First-principles data

compound  space group  system  method  remark  result  observed
Sb2Se2Te  R-3m  +1% biaxial strain in the (0001) plane  PBEsol+D3(BJ)  doubtful: the gap is so narrow that the bands may be crossed or inverted  calculated Eg 0.06 eV  -
BaSrTiSnO6  F-43m, cubic  at the lattice parameters of BaSrZrSnO6  DFT-PBE  doubtful  harmonic mean of the directional hole effective masses 1.225 m0  -
SiO2  P6222  -  AM05  -  average electron effective mass 0.73 m0  SiO2 (amorphous): electron mass = 0.5 m_e (film, tunnelling effective mass, thermally grown thin oxide, Fowler-Nordheim tunnelling)
TiWCN  Cm, monoclinic  -  DFT-PBEsol  -  ΔHf -0.79 eV/atom  -
VS2  -  sheet, on the lattice of TaS2  DFT-PBEsol  -  work function 5.68 eV  -
WReSe2Te2  P-6m2, hexagonal  -  PBE+D3(BJ)  -  electronic DOS in a window of about ±0.2 eV centered on the Fermi energy 0.454 states/eV per atom  -
ordered InP0.5As0.5  Pmm2, orthorhombic  -  DFT-PBE  -  V/N 28.0 Å³/atom  -
WSe3  P4/nmm, tetragonal  -  DFT-PBE  -  theoretical density 4.588 g/cm³; average distance from each atom to its closest neighbor 2.360 Å; unit-cell edge length a 6.707 Å; cell parameter along the c axis 6.770 Å; avg. 1NN shell distance (Se site) 2.417 Å  -
LaTiAl2O6  P4/mmm  -  DFT-PBEsol  -  total magnetic moment per atom 0.10 μB/atom  -
SnSeTe  P63mc, hexagonal  -  LAK  -  calculated Eg 0.00 eV  -
CdFeC2O6  R-3, rhombohedral  -  PET-OMat-S (machine-learned potential)  without LO-TO splitting  top zone-centre optical mode 1363 cm-1  -
Ag2ClF  P4/mmm  -  PET-MAD-S 1.6 (machine-learned potential)  -  ΔHf -0.87 eV/atom  -
GaAl2As2Sb  Imm2, orthorhombic  -  PBE+D3(BJ)  -  ΔHf -0.26 eV/atom  -
Co2PtNi  Cmmm, orthorhombic  -  DFT-PBEsol  -  V/N 11.8 Å³/atom  -
ordered W0.5Mo0.5O3  P4cc, tetragonal  biaxially strained by -0.5% in the (100) plane  DFT-r2SCAN  -  E(ε) − E(0) 0.351 meV atom⁻¹; direction-averaged in-plane stress σip (positive for tension) -0.846 GPa  -
rock salt ScS  -  -  DFT-PBE  -  V/N 17.8 Å³/atom  volume = 17.23 Å³/atom (diffraction)
K5NaSe3  P-62m, hexagonal  -  DFT-r2SCAN  -  calculated min. direct gap 1.637 eV  -
wurtzite LiCl  -  -  DFT-PBE  -  V/N 21.0 Å³/atom  LiCl (Fm-3m): volume = 17.00 Å³/atom (diffraction)
TaCrAlC  P-3m1, trigonal  at p = 20 GPa  DFT-r2SCAN  -  V/N 11.7 Å³/atom  -
CoNi3Ge2Si2  Pmm2, orthorhombic  -1.2% axial strain in the [010] direction  DFT-r2SCAN  -  unit-cell edge length a 3.134 Å; lattice parameter b 3.244 Å; cell parameter along the c axis 18.93 Å; theoretical density 7.530 g/cm³; average distance from each atom to its closest neighbor 2.332 Å; minimum first-shell distance around Ni 2.258 Å  -
CdP2  Pna21  -  AM05  -  average electron effective mass 0.52 m0  -
HfZrMo2N4  P-6m2, hexagonal  biaxially strained by -2% in the (0001) plane  DFT-PBE  -  V/N 10.8 Å³/atom  -
TiO2  C2221, orthorhombic  -  DFT-PBE  -  theoretical density 1.794 g/cm³; average distance from each atom to its closest neighbor 1.817 Å; unit-cell edge length a 5.938 Å; lattice parameter b 10.29 Å; cell parameter along the c axis 9.683 Å; average Ti-site bond length (4 nearest neighbors) 1.817 Å  TiO2 (rutile, P42/mnm): density = 4.26 g/cm³ (specific gravity)
WRu4Ir  Amm2, orthorhombic  -1.2% axial strain in the [100] direction  DFT-PBEsol  -  first-shell W bond distance (max.) 2.775 Å; average strain perpendicular to the loading direction 0.324 %  -